Calculated properties

Within DFT-r2SCAN, the (010) surface of Ga2Mg2CaN4 [No. 8] (outermost layer Ga2Mg2CaN4, subsurface Ga2Mg2CaN4) is found to have a filled surface states above valence top of 0.42 eV, an empty surface states below conduction bottom of 0.20 eV and a tensile surface stress averaged over directions of 0.5 N/m.
Within DFT-r2SCAN, luzonite-type Ga3InN4 is found to have a theoretical least direct gap of 1.37 eV. Experimentally, Ga3InN4 (alloy, P63mc) has a band gap of 2.55 eV (film, 105 nm, 295 K, optical transmission).
The (100) surface of sulvanite-type Cu3TaS4 [P-43m] (ending in half a plane of Cu over 2 S, from the bulk band edges) was studied in DFT-HSE06, where its electron affinity equals 2.33 eV.
Within DFT-r2SCAN, the (110) surface of double perovskite NbScBa2O6 (outermost layer a half layer of O, subsurface a half layer of O and Ba2ScNbO2) is found to have a surface energy of 1.37 J/m2.
A random solid solution of Pb0.875Cr0.125S [No. 225] was studied in r2SCAN+rVV10, where its volume equals 25.2 Å³/atom.
Within r2SCAN+U, the (10-11) surface of FeCrO3 [R-3] (ending in O over Fe) is found to have a surface energy of 2.11 J/m2.
Interstitial indium in WZ InAs was studied in DFT-HSE06 (remark: further charges may be stable), where its transition level above valence band (+1/0) equals 0.47 eV and its transition level below conduction band (+1/0) equals 0.00 eV.
The (001) surface of Sr3Pt2O6 [C2/c] (ending in Sr over O, from the bulk band edges) was studied in DFT-HSE06, where its electron affinity equals 0.51 eV.
Substitutional nitrogen on the oxygen site in α-V2Mg2O7 (Wyckoff position 4e at (0.17, 0.13, 0.96)) was studied in r2SCAN with HSE06 band edges (remark: further charges may be stable), where its transition level above valence band (+3/+2) equals 0.29 eV, its transition level below conduction band (+3/+2) equals 4.50 eV, its transition level above valence band (0/-1) equals 2.54 eV and its transition level below conduction band (0/-1) equals 2.25 eV.
Within DFT-r2SCAN, the (001) surface of wolframite-type MoMgO4 [No. 13] (outermost layer O, subsurface O, from the bulk band edges) is found to have an electron affinity of 5.37 eV.
The (010) surface of VGaMg2N4 [No. 31] (outermost layer Mg2N2, subsurface GaVN) was studied in DFT-r2SCAN, where its surface energy equals 1.36 J/m2.
A random solid solution of Gd0.75Bi1.25Sn2O7 [No. 227] was studied in DFT-HSE06 (remark: The cell didn't keep the structure that is given, since the atoms of one kind of site moved 0.27 Å together, so its values are those of a distorted form), where its theoretical band gap equals 4.34 eV.
Within DFT-r2SCAN, the (201) surface of Sr6Sc2Al4O15 [C2] (ending in O (out of SrAlO) over SrO, SrAl (out of SrAlO) and O and, on the other side, ending in O (out of SrAlO) over SrAl (out of SrAlO) and O) is found to have a mean surface energy of 1.49 J/m², a filled surface states above valence top of 1.80 eV, an empty surface states below conduction bottom of 0.78 eV and a mean tensile surface stress averaged over directions of -0.2 N/m.
Within DFT-r2SCAN, iron dissolved at low concentration in MoW [No. 227] (remark: it replaces Mo) is found to have a heat of solution at saturation of 0.67 eV, a change of volume of -2.8 Å³ per solute atom and a solute moment of 2.9 μB.
Within DFT-HSE06, interstitial molybdenum (Mo_i) diffusion in TiO2 [No. 136] (rutile, q = +6) (remark: r2SCAN's barrier changed by +0.97 eV from the smaller supercell to the larger, so it may not be converged in the cell's size) is found to have a migration barrier (along [1 -1 0]) of 1.22 eV.
Within PBE0, P on Si's site next to a vacancy of Si in HfSiO4 [I41/amd] (remark: P_Si–v_Si(+1) can rearrange into a lower defect; P_Si–v_Si can rearrange into a lower defect) is found to have a transition level above valence band (+1/0) of 2.43 eV.